titanium diselenide [Pnma] by TM (remark: doubtful: it includes the strain energy of another functional's geometry) → E_f -1.10 eV per atom
AlGa₃Se₃S [P3m1] by DFT-LDA (remark: doubtful: it includes the strain energy of another functional's geometry) → E_f -0.62 eV per atom
Al₃Cu₁₀Ni [P3m1] by GGA-PBEsol → E_f -0.02 eV per atom
C₄H₅NO₄S [P1̄] by r2SCAN+D3(BJ) (remark: doubtful: it includes the strain energy of another functional's geometry) → E_f -0.55 eV per atom
TePCl [P3m1] by PBEsol+D3 → E_f -0.37 eV per atom
Cd₂BO₃F [R3̄c] by AM05 → E_f -1.75 eV per atom
Ir₂Co₃Si₅ [C2/m] by DFT-LDA (remark: doubtful: it includes the strain energy of another functional's geometry) → E_f -0.48 eV per atom
Ni₇Ti [P6̄m2] by DFT-LDA → E_f -0.22 eV per atom
MgIr2Sn2 [P4/nmm] by r²SCAN → E_f -0.14 eV per atom
Y₆As₂SbBi₃ [C2/m] by HSE (remark: doubtful: it includes the strain energy of another functional's geometry) → E_f -1.39 eV per atom
HfSn2S6 [P-31m] by MACE-MPA-0+D3(BJ) (machine-learned potential) → E_f -0.89 eV per atom
SnSiC₂ [R3m] by vdW-DF (remark: doubtful: it includes the strain energy of another functional's geometry) → E_f 0.87 eV per atom
GaNi₈Ge₂ [Immm] by GGA-PBEsol → E_f -0.29 eV per atom
Zn₄La₄SiGe₃ [C2] by GGA-PBEsol → E_f -0.67 eV per atom
ZnSiCl₆ [R3̄] by r2SCAN-L → E_f -1.06 eV per atom
MgBe4SSe4 [R3m] by GGA-PBEsol → E_f -0.86 eV per atom
Ni₆PdPt₂Fe₃ [Pmm2] by N12 (remark: doubtful: it includes the strain energy of another functional's geometry) → E_f -0.09 eV per atom
Pt₃Mn [P4/mmm] by WC (remark: not the ground state) → E_f -0.15 eV per atom
Mn2NiMoO6 [R3] by GGA-PBEsol (remark: doubtful) → E_f -1.55 eV per atom
CdSr₄S₅ [I4/mmm] by PET-OMat-S (machine-learned potential) → E_f -1.79 eV per atom
D022 Pt₃V, spin-polarized, FM by DFT-LDA (remark: doubtful: it includes the strain energy of another functional's geometry) → E_f -0.48 eV per atom; vs measured: Pt3V (I4/mmm): formation enthalpy -110 kJ/mol (direct synthesis calorimetry at 1473 K)
Li₂SrSiTe₄ [I222] by GGA-PBEsol → E_f -0.84 eV per atom
Ag2Ni5 [I4/mmm] by PET-OMat-S (machine-learned potential) → E_f 0.12 eV per atom
Bi₂SrS₄ [R3̄m], R3̄m-ordered, unlike-pair fraction 20% by DFT-LDA (remark: doubtful: it includes the strain energy of another functional's geometry) → E_f -0.93 eV per atom